| Crystal | Space group | Theory | Remark | Bulk over shear modulus | Longitudinal sound speed [km/s] | Transverse sound speed [km/s] | Mean sound speed [km/s] | Debye temperature [K] | Minimum lattice thermal conductivity [W/(m K)] | experimental value |
|---|---|---|---|---|---|---|---|---|---|---|
| tetragonal BaNi2As2 | I4/mmm | DFT (r2SCAN) | metallic, and in good metals electrons carry most of the heat | 2.45 | 4.03 | 2.07 | 2.32 | 254 | 0.61 | BaNi2As2 (C2/m): Debye temperature = 211 K |
| La14MgAl | P4/mmm, No. 123 | DFT (r2SCAN) | metallic, and in good metals electrons carry most of the heat | 1.62 | 2.89 | 1.68 | 1.86 | 170 | 0.33 | - |
| ScZnInGa | Pmmm, No. 47 | DFT (r2SCAN) | metallic, and in good metals electrons carry most of the heat | 1.46 | 4.83 | 2.89 | 3.19 | 360 | 0.85 | - |
| ScNi2Sn | P63/mmc, No. 194 | DFT (r2SCAN) | metallic, and in good metals electrons carry most of the heat | 2.39 | 5.31 | 2.75 | 3.08 | 368 | 0.97 | - |
| alpha-BeCl2 | Ibam, No. 72 | r2SCAN+rVV10 | - | 1.65 | 3.47 | 2.01 | 2.23 | 238 | 0.54 | - |
| Ta2WRh | P4/mmm, No. 123 | DFT (r2SCAN) | metallic, and in good metals electrons carry most of the heat | 3.02 | 4.73 | 2.27 | 2.55 | 299 | 0.80 | - |
| K5Pu3O12 | P-62m, No. 189 | DFT (r2SCAN) | metallic, and in good metals electrons carry most of the heat | 1.90 | 3.93 | 2.18 | 2.43 | 282 | 0.70 | - |
| La3Gd5O12 | I212121, No. 24 | DFT (r2SCAN) | - | 2.58 | 5.40 | 2.73 | 3.06 | 356 | 0.93 | - |
| La6As5Se | C2/m, No. 12 | r2SCAN+rVV10 | metallic, and in good metals electrons carry most of the heat | 1.65 | 4.65 | 2.69 | 2.99 | 289 | 0.59 | - |
| Sr2MgPd4Si3 | P-4m2 | DFT (r2SCAN) | metallic, and in good metals electrons carry most of the heat | 3.05 | 4.71 | 2.25 | 2.53 | 282 | 0.72 | - |
| Rb2Mg(CO3)2 | R-3m | DFT (r2SCAN) | - | 2.21 | 4.95 | 2.63 | 2.94 | 371 | 1.0 | - |
| V4NiRh4 | I4/mmm, No. 139 | DFT (r2SCAN) | metallic, and in good metals electrons carry most of the heat | 2.90 | 5.80 | 2.82 | 3.17 | 399 | 1.1 | - |
| CaIn2Bi5 | I4/mmm | r2SCAN+rVV10 | metallic, and in good metals electrons carry most of the heat | 5.19 | 2.58 | 1.01 | 1.15 | 110 | 0.27 | - |
| Tl2Ni(CN)4 | P21/c, No. 14 | DFT (r2SCAN) | - | 2.63 | 2.50 | 1.26 | 1.41 | 160 | 0.40 | - |
| LaIr5 | P6/mmm | DFT (r2SCAN) | metallic, and in good metals electrons carry most of the heat | 2.80 | 4.55 | 2.24 | 2.51 | 286 | 0.74 | - |
| ScGaAl2S6 | C2/c, No. 15 | DFT (r2SCAN) | - | 2.53 | 6.23 | 3.17 | 3.56 | 388 | 0.94 | - |
| TiFeRuAl | F-43m, No. 216 | DFT (r2SCAN) | metallic, and in good metals electrons carry most of the heat | 1.70 | 6.70 | 3.85 | 4.28 | 536 | 1.4 | - |
| BaZnGa2Si | Imm2, No. 44 | DFT (r2SCAN) | metallic, and in good metals electrons carry most of the heat | 1.43 | 4.49 | 2.70 | 2.99 | 320 | 0.71 | - |
| LaScAgGa | F-43m, No. 216 | DFT (r2SCAN) | metallic, and in good metals electrons carry most of the heat | 3.16 | 3.90 | 1.84 | 2.07 | 215 | 0.51 | - |
| C7H7CuINO2 | P21/c, No. 14 | r2SCAN+rVV10 | - | 2.10 | 3.13 | 1.69 | 1.88 | 251 | 0.72 | - |
| Sc4Ir2ZnGa | R-3m, No. 166 | DFT (r2SCAN) | metallic, and in good metals electrons carry most of the heat | 2.44 | 4.89 | 2.52 | 2.82 | 323 | 0.82 | - |
| BaLa2Cr2O7 | I4/mmm | r2SCAN+U | - | 1.73 | 6.62 | 3.78 | 4.20 | 531 | 1.4 | - |
| BaGeV2O8 | C2/m, No. 12 | DFT (r2SCAN) | - | 1.66 | 5.12 | 2.96 | 3.29 | 400 | 1.0 | - |
| Sc3Al3C2O5 | P63/mmc, No. 194 | DFT (r2SCAN) | - | 1.57 | 9.89 | 5.80 | 6.43 | 858 | 2.4 | - |